| Formula | Symmetry | System | Method | Computed min. direct gap [eV] | expt. |
|---|---|---|---|---|---|
| KCsSiF₆ | F4̄3m | uniaxial strain ε = -0.75% along [110] | HSE06@PBE | 9.441 | - |
| GePS₃ | Pc | - | r²SCAN+rVV10 | 2.411 | - |
| Na₂CaSnO₄ (sodium calcium tin oxide) | C2/m | biaxially strained by +0.8% in the (010) plane | HSE06@PBE | 3.703 | - |
| GeSi₂O₆ | C222 | +3% strain along the [010] axis, no transverse cell relaxation | PBE | 4.292 | - |
| Ge₃SiO₈ | P2 | - | HSE06@PBE | 4.375 | - |
| GaAlSb₂ (gallium aluminum antimonide) | R3m | biaxially strained by -2.4% in the (0001) plane | PBEsol | 0.460 | - |
| silver sulfide bromide | Fmm2 | - | r²SCAN | 1.466 | - |
| defect chalcopyrite cadmium thioaluminate | I4̄ | +2% biaxial strain in (110), no Poisson relaxation | rSCAN | 3.373 | unstrained CdAl2S4 (I-4): band gap = 3.94 eV (single crystal, 85 K, transmittance and reflectance) |
| Mg₄Se₃Te | P3m1 | uniaxial strain ε = +1.6% along [11̄00] | HSE06@PBE | 2.420 | - |
| MgZn₃O₄ (magnesium zinc oxide) | P3m1 | uniaxial strain ε = +3% along [0001] | GW (G₀W₀@PBEsol) | 2.417 | Mg0.25Zn0.75O (alloy, wurtzite, P63mc): band gap = 3.8 eV (film, 300 K, optical absorption) |
| MoW₃Se₆Te₂ | Pmm2 | [010]–[001] shear strain: +5.4% | GW (G₀W₀@PBE) | 1.138 | - |
| CaGeF₄ | P4/nmm | - | HSE06@PBE | 5.322 | - |
| Ga3AsP2O12 | C2 | +1.6% biaxial strain in the (001) plane | LDA | 3.848 | - |
| hexagonal tungstic oxide | P6/mmm | P = 10 GPa | PBE0@PBE | 3.695 | WO3 (P21/c) at ambient pressure: smallest direct gap = 3.5 eV (direct optical gap, photoelectrochemical) |
| SiGe₇ | P4̄3m | - | GW (G₀W₀@PBE) | 0.942 | - |
| GST124 | R3m | - | HSE06 | 0.414 | - |